At the r2SCAN level, ZrHf₂GeO₈ [Cm] (cell parameters taken from Hf₂TiGeO₈) shows a mean electron mass of 0.91 m_e.
At the revTPSS level, InBNP [P3m1] (remark: doubtful: it includes the strain energy of another functional's geometry) shows an energy of formation of 0.28 eV/atom.
According to PET-OMAD-S (machine-learned potential), Zn₄W₃Zr₃ [Amm2] has a lowest optical phonon at the zone centre (negative if imaginary) of -26.42 cm⁻¹.
At the PBE level, SnSi₃O₈ [C2/m] (sheared by +3% between the [100] and [010] axes) shows a hole mass (harmonic mean over directions) of 1.378 m_e, an energy relative to the unstrained cell of 4.277 meV/atom and a shear stress of 5.029 GPa.
According to SevenNet-0 (machine-learned potential), Zr6AgGa2 [P-62m] has an elastic constant C44 of 19.99 GPa, a Poisson's ratio (Hill average) of 0.447, a longitudinal speed of sound in a polycrystal of 4.088 km/s, a transverse speed of sound in a polycrystal of 1.269 km/s and an elastic Debye temperature of 155.5 K.
At the GFN1-xTB (tight binding) level, TiN ((001) plane strained biaxially by +0.75%) shows a volume of 9.3 Å³/atom. As measured, unstrained TiN (Fm-3m) has a volume of 9.51 Å³/atom (diffraction).
According to PBE0@PBE, bromargyrite (AgBr) has a calculated smallest direct gap of 4.576 eV. As measured, AgBr (phase not stated) has a smallest direct gap of 4.44 eV (4.2 K, exciton peak plus binding energy, optical absorption).
At the r2SCAN level, a two-dimensional (2D) nanosheet of InSb shows a work function of 4.63 eV.
According to PBE, CoAgK₂F₆ [Fm-3m] has a spin polarisation near the Fermi level of -69.91 % and a largest spin moment on one atom of 2.547 μB.
At the PBE level, Al₂Cu₄AgNi [R3m] (uniaxial [11-20] strain of +1.6%) shows a volume of 13.2 Å³/atom.
At the LDA level, WNbSi₄ [C2/m] shows an energy of formation of -0.50 eV/atom.
At the MEAM (force field) level, MnFeNi6 [Fm-3m] shows a bulk modulus of 178 GPa.